{"compound": "Sc5InAl2", "space_group": "I4/mcm", "system": "neutral Sc vacancy (12-fold site), 32-atom cell, from the pure elements", "method": "HSE06", "remark": "doubtful: it includes the strain energy of another functional's geometry", "formation energy [eV]": 2.34}
{"compound": "ZnRbP", "space_group": "P6̄m2", "method": "HISS+SOC", "calculated bandgap [eV]": 1.67}
{"compound": "Cr₃Sr₂As₂O₂", "space_group": "C2", "method": "PBEsol", "D(E) averaged from about 0.4 eV below to about 0.4 eV above E_F [states/eV per atom]": 0.508, "near-E_F spin polarization [%]": 39.11, "maximum spin magnetic moment on a single atom [μB]": 2.702, "experiment": "Cr3Sr2As2O2 (I4/mmm): ordered moment = 3.1 μB (for Cr, 4 K, neutron powder diffraction)"}
{"compound": "Sc₄Te₄Se", "space_group": "C2/m", "system": "(110)-oriented surface, 7.5 Å slab", "method": "MACE-MPA-0 (machine-learned potential)", "surface energy [J/m²]": 0.80}
{"compound": "Pd₄MnTi₃", "space_group": "P4/mmm", "system": "(110)-oriented surface, 10.9 Å slab", "method": "WC", "magnetization M [Bohr magnetons per atom]": 0.08}
{"compound": "HfPtPd2", "space_group": "Cmcm", "method": "PET-MAD-S 1.6 (machine-learned potential)", "K_0 [GPa]": 188}
{"compound": "Cd₄MgTe₅", "space_group": "R3m", "system": "(112̄0)-oriented surface, 4.6 Å slab", "method": "PBEsol+D3", "calculated direct band gap [eV]": 2.393}
{"compound": "Cu3Au-type Pt₃Mg", "method": "PET-OMat-S (machine-learned potential)", "G_H [GPa]": 63.09, "E_Hill [GPa]": 169.5, "elastic constant C11 [GPa]": 228.3, "elastic constant C12 [GPa]": 156.5, "elastic constant C44 [GPa]": 92.00, "polycrystalline Poisson's ratio ν (Hill average)": 0.343}
{"compound": "BeZn2SSe2", "space_group": "Imm2", "system": "(100) surface, 5.7 Å film", "method": "r²SCAN", "valence band maximum below the vacuum level [eV]": 5.99}
{"compound": "CuGeAsSe", "space_group": "R3m", "method": "PBEsol", "lowest zone-center optical phonon frequency (negative if imaginary) [1/cm]": 52.42}
{"compound": "GaY₈Sb₃Te₄", "space_group": "R3̄m", "system": "neutral Te vacancy defect (site 2 of 2), supercell of 32 atoms", "method": "r²SCAN", "average outward relaxation of the first-neighbor shell around the defect [Å]": -0.046, "largest displacement of a host atom [Å]": 0.066}
{"compound": "NbVO5", "space_group": "P4/nmm", "system": "neutral V vacancy, 28-atom cell", "method": "r²SCAN", "total spin moment m_s of the cell [μB]": 5, "maximum spin magnetic moment on a single atom [μB]": 0.964}